Computed values

Q: What does LDA give for RuNa₂I₆ (R3̄, no. 148)?
A: The maximum local spin moment is 1.114 μ_B.

Task: estimate the rVV10 result for FeC₂N₂S₂ (P1̄, no. 2).
Answer: maximum local spin moment 1.648 μ_B
Experimentally, FeC2N2S2 (C2/m) has an ordered moment of 4.95 μB (for Fe, 10 K, neutron powder diffraction).